Computed values

* Ag₄CdGe₂S₇ [Cc, No. 9], Pd_Ag (site 4 of 4), 1 in 8: HSE06 calculated largest energy gap near the Fermi level 1.537 eV, calculated gap between the highest occupied and lowest unoccupied levels 1.537 eV, total spin moment ms of the cell 1 μB, largest local magnetic moment (spin contribution) 0.565 μB
* Al₄P₂AsSb [Amm2, No. 38], neutral Sb_P, 48-atom cell: M08-SO calculated largest energy gap near the Fermi level 2.859 eV, calculated gap between the highest occupied and lowest unoccupied levels 2.859 eV
* WMoSSe3 [P21/m]: DD-RSH-CAM calculated largest energy gap near the Fermi level 1.483 eV, calculated gap between the highest occupied and lowest unoccupied levels 1.483 eV
* BaMgF₄ (barium magnesium tetrafluoride) [Cmcm, No. 63]: PBEsol calculated largest energy gap near the Fermi level 7.066 eV, calculated gap between the highest occupied and lowest unoccupied levels 7.066 eV [expt.: BaMgF4 (Cmc21): optical gap = 9.5 eV (absorption onset from transmission and excitation spectra)]
* HgZn₅S₄Se₂ [P1, No. 1], Mg_Zn (site 1 of 5), 1 in 10: HSE06 calculated largest energy gap near the Fermi level 2.081 eV, calculated gap between the highest occupied and lowest unoccupied levels 2.081 eV
* MgBeSi₂P₄ [I4̄, No. 82], Sn_Si (site 2 of 2), 1 in 10: PBE0 calculated largest energy gap near the Fermi level 2.616 eV, calculated gap between the highest occupied and lowest unoccupied levels 2.616 eV
* Ca₄N₂BrI [R3̄m, No. 166], O_Br, 1 in 4: r²SCAN+D3(BJ)-ATM (remark: doubtful: the moment doesn't fit the electron count, so bands are partly filled on this k-mesh) calculated largest energy gap near the Fermi level 2.490 eV, calculated gap between the highest occupied and lowest unoccupied levels 0.000 eV
* K₅SrNa₂Ag₄As₄ [P1, No. 1], close pair: r²SCAN (remark: doubtful: the cells may be in different spin or electronic states, so their differences needn't come from the stated change) calculated largest energy gap near the Fermi level 1.096 eV
* LuAlO3 [Imma], In substituting for Al, 1 in 8: TASK calculated largest energy gap near the Fermi level 6.208 eV, calculated gap between the highest occupied and lowest unoccupied levels 6.208 eV
* AlB₄N₃P₂ [Imm2, No. 44], Ge_P, 1 in 10: LDA calculated largest energy gap near the Fermi level 0.344 eV, calculated gap between the highest occupied and lowest unoccupied levels 0.000 eV
* tetradymite-type Sb₂SeTe₂, Al_Sb, 12.5% Al: LMBJ calculated largest energy gap near the Fermi level 0.612 eV, calculated gap between the highest occupied and lowest unoccupied levels 0.612 eV [expt.: undoped Sb2SeTe2 (R-3m): band gap = 0.34 eV (296 K, optical transmission)]
* NaPdO6I [P312], S substituting for O, 16.7% S: r²SCANh calculated largest energy gap near the Fermi level 2.290 eV, calculated gap between the highest occupied and lowest unoccupied levels 2.290 eV
* Sn₆SiO₈ [I4̄m2, No. 119], Sc_Sn, 1 in 12: HSE06 calculated largest energy gap near the Fermi level 1.730 eV, calculated gap between the highest occupied and lowest unoccupied levels 0.000 eV
* SrSiO3 [P-1], Y substituting for Sr (site 3 of 3), 1 in 6: LDA (remark: doubtful: the moment doesn't fit the electron count, so bands are partly filled on this k-mesh) calculated largest energy gap near the Fermi level 3.945 eV, calculated gap between the highest occupied and lowest unoccupied levels 0.000 eV
* montebrasite (LiHAlPO₅): r²SCAN calculated largest energy gap near the Fermi level 6.754 eV, calculated gap between the highest occupied and lowest unoccupied levels 6.754 eV
* BaSr2AlO4F [I4/mcm], Ge substituting for Al, 1 in 4: DD-r²SCANH calculated largest energy gap near the Fermi level 4.093 eV, calculated gap between the highest occupied and lowest unoccupied levels 2.564 eV, total spin moment ms of the cell 1 μB, largest local magnetic moment (spin contribution) 0.190 μB
* In₃GaAl₄As₈ [Pm, No. 6]: HSE06 calculated largest energy gap near the Fermi level 1.524 eV, calculated gap between the highest occupied and lowest unoccupied levels 1.524 eV
* orthorhombic zinc silicon nitride, Ru_Zn, 25% Ru: HSE06 (remark: doubtful) calculated largest energy gap near the Fermi level 0.821 eV
* Li₂PdBr₆ [P3̄1m, No. 162], neutral Vac_Li, 27-atom cell: HSE06+D3(BJ) calculated largest energy gap near the Fermi level 1.570 eV, calculated gap between the highest occupied and lowest unoccupied levels 0.000 eV, total spin moment ms of the cell 1 μB, largest local magnetic moment (spin contribution) 0.126 μB
* In₂AsBi [I4̄2d, No. 122]: HSE06 (remark: doubtful) calculated largest energy gap near the Fermi level 0.343 eV, calculated gap between the highest occupied and lowest unoccupied levels 0.343 eV
* InGa₆P₃As₄ [Cm, No. 8], Al_Ga (site 1 of 6), 1 in 18: r²SCAN+rVV10 calculated largest energy gap near the Fermi level 1.112 eV, calculated gap between the highest occupied and lowest unoccupied levels 1.112 eV
* ordered Mg₀.₅Cd₀.₅Se [P4̄m2, No. 115], P_Se, 1 in 16: HSE06 calculated largest energy gap near the Fermi level 1.211 eV, total spin moment ms of the cell 1 μB, largest local magnetic moment (spin contribution) 0.415 μB
* Ca₃V₂O₈ (tricalcium divanadate) [C2/m, No. 12], Sn_V, 1 in 8: HSE06 calculated largest energy gap near the Fermi level 2.905 eV, calculated gap between the highest occupied and lowest unoccupied levels 2.231 eV, total spin moment ms of the cell 1 μB, largest local magnetic moment (spin contribution) 0.831 μB [expt.: undoped Ca3V2O8 (R3c): optical gap = 3.5 eV (fundamental absorption boundary, optical absorption)]
* Ag₃PSe₄ [Pmn2₁, No. 31], Fe_P, 1 in 4: HSE06 calculated largest energy gap near the Fermi level 1.152 eV, calculated gap between the highest occupied and lowest unoccupied levels 0.000 eV, total spin moment ms of the cell 3 μB, largest local magnetic moment (spin contribution) 3.473 μB
* Pb₃Zr₂TiO₉ [Amm2, No. 38], Sb_Zr, 1 in 4: HSE06 calculated largest energy gap near the Fermi level 2.895 eV, calculated gap between the highest occupied and lowest unoccupied levels 0.000 eV
* rhombohedral lanthanum gallium oxide [R3̄c, No. 167], Ti_Ga, 12.5% Ti: HSE06 calculated largest energy gap near the Fermi level 3.130 eV, calculated gap between the highest occupied and lowest unoccupied levels 2.647 eV, total spin moment ms of the cell 1 μB, largest local magnetic moment (spin contribution) 0.725 μB [expt.: undoped LaGaO3 (Pnma): band gap = 4.4 eV]
* Pb₃O₄ (trilead tetraoxide) [P4₂/mbc, No. 135], Lu_Pb (3-fold site), 1 in 12: r²SCAN calculated largest energy gap near the Fermi level 1.456 eV, calculated gap between the highest occupied and lowest unoccupied levels 0.000 eV [expt.: undoped Pb3O4 (red lead, P42/mbc): band gap = 2.25 eV]
* bixbyite yttrium sesquioxide, As_O, 1 in 24: HSE06 calculated largest energy gap near the Fermi level 1.742 eV, calculated gap between the highest occupied and lowest unoccupied levels 1.742 eV, total spin moment ms of the cell 1 μB, largest local magnetic moment (spin contribution) 0.302 μB [expt.: undoped Y2O3 (cubic, Ia-3): band gap = 5.6 eV]
* AgCl (silver monochloride) [R3m, No. 160], Cd_Ag (site 1 of 4), 1 in 16: LDA calculated largest energy gap near the Fermi level 0.930 eV, calculated gap between the highest occupied and lowest unoccupied levels 0.000 eV [expt.: undoped AgCl (phase not stated): band gap = 3.25 eV (indirect, T up to about 10 K)]
* 2H-stannic sulfide: HSE06@PBE calculated largest energy gap near the Fermi level 2.282 eV, calculated gap between the highest occupied and lowest unoccupied levels 2.282 eV [expt.: band gap = 2.28 eV (single crystal, XPS and inverse photoemission)]
* GeSiN2O [Pmm2], neutral Si-on-Ge antisite, 40-atom cell: TASK calculated largest energy gap near the Fermi level 5.353 eV, calculated gap between the highest occupied and lowest unoccupied levels 5.353 eV
* InGaZnO₄ (indium gallium zinc oxide) [R3m, No. 160], As_In, 1 in 4: HISS calculated largest energy gap near the Fermi level 3.105 eV, calculated gap between the highest occupied and lowest unoccupied levels 3.105 eV [expt.: undoped InGaZnO4 (R-3m): band gap = 3.27 eV (powder, optical gap)]